DFT results

Compound & Space group & measured & Method & Result \\
\hline
GdCu$_2$Ge$_2$ & I4/mmm & plasma energy = 3.34 eV (in the basal plane, 295 K, Drude-Lorentz fit of reflectivity) & DFT (r2SCAN) & unscreened Drude plasma frequency ħω_p 4.60 eV; minimum unscreened ħω_p over polarizations 4.36 eV; lowest plasmon energy 15.86 eV; fraction of incident sunlight absorbed by an opaque specimen 45 %; visible light transmittance of a 10 nm film 28 %; width of the photon-energy range with hyperbolic dispersion 0.00 eV \\
HfPd$_5$As & P4/mmm & - & DFT (r2SCAN) & mean Hf Bader volume 12.5 Å³; mean Pd Bader volume 17.2 Å³; mean As Bader volume 15.3 Å³ \\
Pt$_6$Cu$_5$Si & Cmmm & - & DFT (r2SCAN) & intensity reflection coefficient at 450 nm 57 %; intensity reflection coefficient at 550 nm 56 %; intensity reflection coefficient at 633 nm 59 %; intensity reflection coefficient at 650 nm 60 % \\
Cs2Sr3Br8 & C2/m & - & DFT (r2SCAN) & r2SCAN band gap without spin-orbit coupling 5.17 eV \\
C14H18N4O4S2 & P-1 & - & r2SCAN+rVV10 & CBM effective mass 7.10 m_e \\
NaLi$_2$PSe$_4$ & I$\bar{4}$2m & - & hybrid DFT (HSE06) & theoretical minimum direct energy gap 2.38 eV; theoretical E$_g$^SOC 2.34 eV \\
La2Cu4GaSn3 & P-4m2 & - & DFT (r2SCAN) & enthalpy of formation -0.5 eV/atom \\
Ni$_2$PdTe$_6$ & P$\bar{3}$1m & - & r2SCAN+rVV10 & first-neighbor distance r(Ni–Te) 2.59 angstrom; first-neighbor distance r(Pd–Te) 2.70 angstrom \\